compound & space group & case & theory & remark & volume per atom [A^3/atom] & expt. \\
\hline
hexagonal close-packed Y & - & - & PBEsol & - & 31.4 & volume = 33.01 Å³/atom (diffraction) \\
cubic BSb & F-43m, cubic & - & PBEsol & - & 17.9 & - \\
Ti2InC & P63/mmc & +1% biaxial strain in the (0001) plane & PET-OMat-S (machine-learned potential) & - & 15.5 & - \\
tetragonal ZrPd₂ & I4/mmm, tetragonal & - & LDA & - & 16.3 & - \\
trigonal AlBN₂ & P3m1, trigonal & under biaxial strain of -1.2% in the (10-10) plane & PET-OMat-S (machine-learned potential) & - & 8.2 & - \\
LuRu2Si2 & I4/mmm & - & LAK & - & 16.4 & volume = 16.11 Å³/atom (diffraction) \\
cubic AlB₃P₄ & P-43m, cubic & - & PBEsol & - & 13.7 & - \\
tetragonal TaRu₂Al & P4/mmm, tetragonal & - & PBEsol & - & 14.4 & - \\
trigonal LaAl₂Ge₂ & P-3m1, trigonal & - & MACE-MPA-0 (machine-learned potential) & - & 22.7 & volume = 22.43 Å³/atom (diffraction) \\
ScInYN3 & P3m1 & - & SevenNet-0 (machine-learned potential) & - & 13.0 & - \\
rhombohedral Li₃In₂ & R-3m, rhombohedral & - & PBEsol & - & 18.4 & volume = 19.18 Å³/atom (diffraction) \\
rock-salt TiC & Fm-3m & +0.8% biaxial strain in the (001) plane & PBEsol & - & 10.0 & unstrained TiC (Fm-3m): volume = 10.13 Å³/atom (diffraction) \\
trigonal Pt₂Al₃ & P-3m1, trigonal & P = 20 GPa & PBE & - & 14.7 & - \\
ZrTiC & R3m & - & PBEsol & - & 14.8 & - \\
cubic TaMo & Pm-3m, cubic & 1/1 SL & MACE-MPA-0 (machine-learned potential) & - & 16.9 & - \\
NaSbF6 & Fm-3m & at 6 GPa & PET-OMAD-S (machine-learned potential) & - & 16.0 & NaSbF6 (Fm-3m) at ambient pressure: volume = 17.13 Å³/atom (diffraction) \\
rhombohedral MgGeN₂ & R3m, rhombohedral & - & PET-MAD-S 1.6 (machine-learned potential) & - & 11.9 & - \\
KZnAs & P-6m2 & - & SCAN & - & 26.0 & KZnAs (P63/mmc): volume = 26.43 Å³/atom (diffraction) \\
WTa2Pt & P4/mmm & - & EAM (force field) & doubtful: it relaxed to a cell whose proportions differ from the given one's by over 8% & 17.2 & - \\
anti-NiAs-type NbN & - & P = 12 GPa & PET-MAD-S 1.6 (machine-learned potential) & - & 10.2 & NbN (P63/mmc) at ambient pressure: volume = 10.55 Å³/atom (diffraction) \\
TaSiAs & P4/nmm & - & PBE & - & 16.4 & volume = 16.03 Å³/atom (diffraction) \\
rutile MgF2 & P42/mnm & at 6 GPa & PBE & - & 11.0 & MgF2 (P42/mnm) at ambient pressure: volume = 10.87 Å³/atom (diffraction) \\
AlB2-type YB2 & P6/mmm & - & PBE & - & 12.1 & volume = 11.98 Å³/atom (diffraction) \\
MoSiC2 & R3m & - & PBEsol & - & 11.5 & - \\
GaAlSb2 & R-3m & - & PBEsol & - & 23.2 & - \\
trigonal MgCdS₂ & P3m1, trigonal & - & PBE & - & 24.5 & - \\
tetragonal rutile SnO₂ & - & rutile-type starting structure & MACE-MPA-0 (machine-learned potential) & - & 12.5 & volume = 11.92 Å³/atom (diffraction) \\
SrZn2As2 & P-3m1 & - & PBEsol & - & 21.9 & - \\
wurtzite ZnTe & P63mc & +1.6% uniaxial strain along [0001] & PBEsol & - & 28.0 & unstrained ZnTe (P63mc): volume = 27.59 Å³/atom (diffraction) \\
tetragonal TaRhCo₂ & P4/mmm, tetragonal & - & SevenNet-l3i5 (machine-learned potential) & - & 13.1 & - \\
kotulskite (PdTe) & P6₃/mmc, hexagonal & - & PBE & - & 22.0 & volume = 21.17 Å³/atom (diffraction) \\
CsCl-type ScPt & - & - & r2SCAN & - & 17.7 & volume = 17.45 Å³/atom (diffraction) \\